First-principles data

crystal  space group  system  method  remark  result  experimental value
ruthenium (0001) surface with a quarter monolayer of oxygen adsorbed at hcp sites in a (2×2) pattern  -  reaction MoO2Cl2 → MoO2Cl* + Cl* (dissociative adsorption), 1.01 nm² cell  rev-vdW-DF2//r²SCAN+rVV10  not checked against measurements; the path was followed in a higher electronic state  adsorption energy before reaction (negative if bound) -1.98 eV  -
ZnGaInO4  P2/m  (W(In) + V(Ga)) complex, Ga and Zn ordered in rows, charge +2, spin 1, on the In site with 6 O at a mean 2.19 Å, about C1 symmetry, nucleus: O with 2 Ga at 1.89 to 2.17 Å and 2 Zn at 1.98 to 1.99 Å, 4.27 Å from the atom with the most spin  r²SCAN on HSE06 geometries  the sign means little, as η is near 1  quadrupole coupling eQVzz/h of ¹⁷O 2.93 MHz  -
Cu  Fm-3m  Ti on Cu's site at the 1/2⟨110⟩ 60° dislocation, Burgers vector 1/2⟨110⟩, line along ⟨110⟩, glide plane (111), one defect per 7.6 Å of line  RPBE on PBEsol geometries  the same calculation in r2SCAN missed its lab check  binding energy to the dislocation (positive if they attract) 0.15 eV  -
amorphous HfO2/amorphous In3GaZn2O8 heterostructure  -  Hf atom (bonded to 8 O at 2.04 to 2.42 Å; 5.2 Å into the amorphous HfO2 from the interface) in a stack  HSE06  one small model of the interface  intrinsic-atomic-orbital (IAO) charge of Hf (ground state) 1.49 e  -
decomposition of surface-bound CH3N(C)CH3 to surface-bound CH3N(C)CH2 and hydrogen adatom on Co(0001)  -  -  optB88-vdW//rev-vdW-DF2  the same calculation in rev-vdW-DF2 missed its lab check  activation barrier from the adsorbed reactant 1.30 eV  -
diamond cubic Si  Fd-3m  (Ag(Si) + H(i)) complex, charge -1, spin 1/2, about Cs symmetry, nucleus: Si with 4 Si at 2.36 to 2.37 Å, 2.36 Å from the atom with the most spin, mean of 2 alike  PBEsol on HSE06 geometries  not fully relaxed; the isotropic part lacks core polarization  isotropic ²⁹Si hyperfine coupling a -13.1 MHz; axial ²⁹Si hyperfine coupling b (A∥ = a + 2b) -3.42 MHz  -
the gas-phase dissociation GeHFCl2 → GeHFCl + Cl  -  -  r²SCAN-D4//ωB97X-D3(BJ)  not checked against measurements  bond dissociation energy at 0 K 3.97 eV  -
Cr-doped wurtzite AlN with Cr on 8.33% of cation sites  -  stress-free, one quasi-random Al44Cr4N48 cell, lowest unconstrained path found for polarization reversal in 48 formula units  r²SCAN+rVV10  not checked against measurements  switching barrier 91.8 meV per formula unit  -
C4H8NO4⁺ = C4H7NO4 + H⁺ in aqueous solution  -  ligand, in any protonation state: iminodiacetate  r²SCAN-D4/SMD//B3LYP-D4 with 12 explicit outer waters  the method's mean absolute error on like measurements is 2.0 log units  pKa at 25 °C -0.5  -
beta-Si3N4  P63/m  Rh on Si's site, net spin 1 μB at charge 0 and 2 μB at charge -1  r2SCAN  from an extrapolated curve; such barriers missed their lab check, and real ones can be far lower  classical capture barrier from the configuration-coordinate curves (hole capture at charge -1) 0.55 eV  -
amorphous 2:1:2 indium-gallium-zinc oxide  -  In atom (neighbours O at 2.09, 2.17, 2.18, 2.19, 2.23 and 2.25 Å; nearest metal Zn at 3.02 Å; 5.12 Å from the defect) at an O vacancy (charge +1; the missing O was bonded to 2 Ga and 1 Zn; nearest metals Ga at 1.6 Å, Zn at 2.2 Å, Ga at 2.7 Å, Zn at 2.9 Å and Ga at 3.4 Å)  HSE06 on r²SCAN geometries  not checked against measurements; a learned potential made the glass; this method's Ga and In couplings were 30 to 70% too small in two measured radicals; the isotropic part lacks core polarization; this form is never the stable one in HSE06  isotropic ¹¹⁵In hyperfine coupling 32.8 MHz; principal ¹¹⁵In hyperfine value (smallest in size) 31.6 MHz; principal ¹¹⁵In hyperfine value (middle in size) 31.7 MHz; principal ¹¹⁵In hyperfine value (largest in size) 35.1 MHz  -
alpha-Al2O3  -  point defect S(O), net spin 0 μB at charge +2 and 1 μB at charge +1  r²SCAN + one-dimensional multiphonon theory with HSE06 coupling  one charge is never the lowest (negative U); a lower electronic state was found; one vibration describes it poorly; other routes probably dominate; such values missed their lab check badly, and real capture can be far faster  direct multiphonon capture cross-section at 300 K (electron capture at charge +2) 2.6e-22 cm²  -
aqueous-phase reaction of two molecules of HF with the Si model cluster Si(SiH3)(OH)2-SiH3 that breaks the Si–Si bond  -  3 further explicit waters, etchant at 1 mol/L, its parts already together, associative path  DLPNO-CCSD(T)/CBS//B3LYP-D4 plus ωB97M-V/SMD solvation  this method missed its lab check  Gibbs energy of the reactant complex relative to the separated reactants (25 °C) 32.4 kJ/mol; Gibbs energy of the first transition state relative to the separated reactants (Si-F forms and 3 H transfers, 25 °C) 72.8 kJ/mol; Gibbs energy of the intermediate relative to the separated reactants (adduct, 25 °C) 55.1 kJ/mol; Gibbs energy of the second transition state relative to the separated reactants (Si-Si breaks and 3 H transfers, 25 °C) 86.9 kJ/mol; Gibbs energy of the product complex relative to the separated reactants (25 °C) -107.1 kJ/mol  -
interstitial F in amorphous In-Ga-Zn oxide (In:Ga:Zn = 5:1:6)  -  charge -1, as a fluoride ion, with F bonded to In at 2.09 Å, Zn at 2.09 Å  r2SCAN  a learned potential made the glass  highest harmonic wavenumber of the defect's atoms, with the host held 432 cm-1; Bader charge of that F -0.80 e  -
H–Ge pair (neutral atoms, isolated)  -  lowest electronic state found, relative to the separate atoms  scalar-relativistic LDA  not checked against measurements  interaction energy (0.6 Å apart) 42.63 eV; interaction energy (0.7 Å apart) 25.14 eV; interaction energy (0.8 Å apart) 14.28 eV; interaction energy (0.9 Å apart) 7.407 eV; interaction energy (1 Å apart) 3.048 eV; interaction energy (1.1 Å apart) 0.305 eV  -
AlCl3/Ir(111) adsorption system  -  -  detailed balance with unit sticking on RPBE//rev-vdW-DF2  the same calculation in rev-vdW-DF2 missed its lab check on binding energies  log10 of the desorption rate constant in s⁻¹ (200 °C) 8.6; log10 of the desorption rate constant in s⁻¹ (300 °C) 10.0; log10 of the desorption rate constant in s⁻¹ (400 °C) 10.9  -
free-standing (001) slab of polar orthorhombic (Pca21) HfO2 with 3 cation layers  -  polar axis c, with 1 × (OH⁻ added on the positive face and H⁺ added on the negative face) per 26 Å² cell  one-shot HSE06 on r²SCAN+rVV10 orbitals and geometries  not checked against measurements; sensitive to the arrangement of H  change in ionisation energy from the bare film (from the bulk band edge, mean of both faces) -0.55 eV  -
substitutional V on the W site in freestanding monolayer 2H-WS2  -  -  HSE06  a hybrid suits the metal reservoir poorly; not checked against measurements  formation energy when neutral (from bcc V and bcc W) 0.04 eV  -
the gas-phase ion-pair formation e⁻ + HfCp(NMe2)2 → Hf(NMe2)2⁺ + Cp⁻ + e⁻  -  -  B2GP-PLYP-D3(BJ)//ωB97X-D3(BJ)  not checked against measurements  thermochemical threshold energy at 0 K 8.19 eV  -
PtSrSi  P2_13  -  r2SCAN  -  lattice constant a 6.510 Å  a = 6.485 Å
dissociation of adsorbed BN into B and N adatoms on Si-terminated PtSi(011) (lattice constants b < a < c)  -  -  harmonic transition-state theory on RPBE//rev-vdW-DF2  the surface itself rearranges; a lower minimum than the products' lies just after the saddle; the barrier may be far too high, as the path may not begin at the reactant's lowest pose  log10 of the backward rate constant in s⁻¹ (300 °C, per site at unit coverages) 8.2  -
EtNH2 adsorbed on α-cristobalite SiO2(101) with 4.9 single silanols per nm²  -  coverage 0.61 per nm², intact  HSE06-D3//r²SCAN+rVV10  the same calculation in r2SCAN+rVV10 missed its lab check  adsorption energy (negative if bound) -0.91 eV  -
TiSi  Pnma  point defect B(i), most stable site, B next to 2 Si and 4 Ti, B taken from α-rhombohedral B  r²SCAN+rVV10 on rescaled r²SCAN geometries  not checked against measurements  solution energy (without zero-point energy) 1.41 eV  -
tetragonal (P42/nmc) Hf0.5Zr0.5O2 doped with 12.5 at.% Ti (cation basis)  -  clamped to the polar phase's (001) plane at +2% biaxial strain, in its own lowest orientation, one quasi-random Hf14Zr14Ti4O64 cell  r²SCAN+rVV10  this method missed its lab check; the tetragonal cell is distorted, and is tetragonal only on average  mean static permittivity (at fixed strain) 36.6; static permittivity normal to the film (at fixed strain, with its fourfold axis in the film's plane) 42.2; lowest principal static permittivity (at fixed strain) 19.0; middle principal static permittivity (at fixed strain) 41.5; highest principal static permittivity (at fixed strain) 49.3  -
aqueous [CoF3(H2O)3]⁻ ion  -  octahedral, quartet  B3LYP-D4/C-PCM with 12 explicit outer waters  -  mean bond length from Co to F 2.076 Å; mean bond length from Co to water 2.159 Å; number of hydrogen bonds donated to the outer waters 6; number of hydrogen bonds accepted from the outer waters 9  -
Rh(111) (clean surface)  -  ordered monolayer of the thiol C8H18S (R-SH → RS* + ½ H2, R = octyl), 4.02 molecules per nm², 1 per cell  optB88-vdW on rev-vdW-DF2 geometries  this kind of calculation missed its lab check; such changes were mostly too negative; noisy by about 0.05 eV  change in work function on coating -1.57 eV  -
the gas-phase dissociative electron attachment e⁻ + Ni(CO)(N2) → Ni(CO)⁻ + N2  -  -  r²SCAN-D4//ωB97X-D3(BJ)  not checked against measurements  thermochemical threshold energy at 0 K 0.61 eV  -
Br in place of one Pd atom 2.3 Å below the Pd(111) surface  -  -  RPBE on rescaled rev-vdW-DF2 geometries  the same calculation in rev-vdW-DF2 missed its lab check on pure metals  substitution energy (Br taken from gaseous HBr minus ½ H2, Pd returned to solid Pd) 1.96 eV; segregation energy (from the like site 4.5 Å deep, negative if this site is favored) -0.01 eV  -
bare TiN(100)  -  reaction tBuCOOH → O2CtBu* + H* (by O-H scission, with the H going to the surface's N; tBuCOOH = pivalic acid), 1.16 nm² cell, gas at 10 Pa  transition-state theory on r²SCAN+rVV10  this method missed its lab check on sticking probabilities; no saddle was found; the product can fall back, so it assumes a further step that takes 1 s  log10 of the net rate per site in s⁻¹, ignoring competing reactions (150 °C) 4.4; log10 of the net rate per site in s⁻¹, ignoring competing reactions (250 °C) 4.3; log10 of the net rate per site in s⁻¹, ignoring competing reactions (350 °C) 2.2; log10 of the net rate per site in s⁻¹, ignoring competing reactions (450 °C) 0.0  -
gas-phase dissociative ionization e⁻ + ZnH(NEt2) → Zn(NEt2) + H⁺ + 2 e⁻  -  -  PBE0-D3(BJ)//ωB97X-D3(BJ)  not checked against measurements  thermochemical threshold energy at 0 K 17.02 eV  -
gaseous OsF  -  name: osmium monofluoride  PBE0-D3(BJ)//ωB97X-D3(BJ)  -  electronic energy of the sextet relative to the quartet 0.05 eV  -
PdBaSb2  Cmcm  r2SCAN structure, axes a < c < b  r²SCAN + Boltzmann transport with a constant mean free path  this method missed its lab check; without dispersion, so weakly bound layers or chains may lie too far apart; so anisotropic that a polycrystal's value can lie far from the mean  apparent carrier density from the size of the mean Hall coefficient at 295 K 0.963 ×10²² cm⁻³; Hall mobility at 295 K per nm of mean free path 2.29 cm²/(V s)  -